Calculated properties

Task: estimate the r²SCAN+D3 result for C15 Ir2Y in Fd-3m.
Answer: volume 18 Å³/atom
Experiment gives it a volume of 17.75 Å³/atom (diffraction).

Task: estimate the revPBE result for cubic Pd2ZrIn intermetallic in Fm-3m.
Answer: formation energy -0.7 eV/atom

Q: What does optB86b-vdW give for aragonite-type BaCO3?
A: The volume is 15 Å³/atom.
As measured, it has a volume of 15.23 Å³/atom (diffraction).

Q: What does revPBE+D3 give for tetragonal Zr2Co intermetallic in I4/mcm?
A: The spin moment of Zr is 0.00 μB and the spin moment of Co is 0.00 μB.